{"compound": "(1 1 0)-oriented ScHfCu2 surface", "space_group": "P4/mmm", "system": "9.0 Å film", "method": "PBEsol", "surface energy [J/m²]": 1.62}
{"compound": "NaCuO2", "space_group": "C2/m", "system": "(100) surface, 5.7 Å film", "method": "MACE-MPA-0 (machine-learned potential)", "surface energy [J/m²]": 0.24}
{"compound": "(11-20)-oriented InGaN2 surface", "space_group": "R3m", "system": "8.5 Å film", "method": "r2SCAN", "remark": "doubtful: it includes the strain energy of another functional's geometry", "surface energy [J/m²]": 1.47}
{"compound": "In2H2ClF3", "space_group": "Fmmm", "method": "PET-MAD-S 1.6 (machine-learned potential)", "volume [Å³ per atom]": 17.9}
{"compound": "half-Heusler ScPtSb", "space_group": "F-43m", "system": "Fe substituting for Pt, 1 in 8", "method": "PBEsol", "remark": "doubtful", "substitution energy [eV]": 2.17}
{"compound": "Cs2LiInCl6", "space_group": "Fm-3m", "experiment": "Cs2LiInCl6 (R-3m): volume 28.02 Å³/atom (diffraction)", "method": "PBEsol", "volume [Å³ per atom]": 26.7}
{"compound": "(10-10)-oriented ZrTi2 surface", "space_group": "P6/mmm", "system": "16.1 Å film", "method": "WC", "remark": "doubtful: it includes the strain energy of another functional's geometry", "surface energy [J/m²]": 2.22}
{"compound": "MnCr2S4", "space_group": "Fd-3m", "system": "V_Cr^{0} defect, 28-atom cell", "method": "PBE", "remark": "doubtful: the moment doesn't fit the electron count, so bands are partly filled on this k-mesh", "calculated gap between filled and empty levels [eV]": 0.000}
{"compound": "Al3GaB2P6", "space_group": "Pm", "method": "SevenNet-0+D3(BJ) (machine-learned potential)", "formation energy [eV per atom]": -0.32}
{"compound": "rock-salt RbI", "space_group": "Fm-3m", "system": "Cu_i^{0} defect, 32-atom cell, I-rich", "method": "PBE+D3(BJ)", "remark": "doubtful: it includes the strain energy of another functional's geometry", "formation energy [eV]": 3.31}
{"compound": "Ba2YNbO6", "space_group": "Fm-3m", "experiment": "volume 14.99 Å³/atom (diffraction)", "method": "r2SCAN", "volume [Å³ per atom]": 15.1}
{"compound": "(1 1 0)-oriented L10 CoNi surface", "system": "10.3 Å film", "method": "r2SCAN", "density of states within about 0.2 eV of the Fermi level [states/eV per atom]": 0.844, "spin polarisation near the Fermi level [%]": -61.61, "largest spin moment on one atom [μB]": 2.085}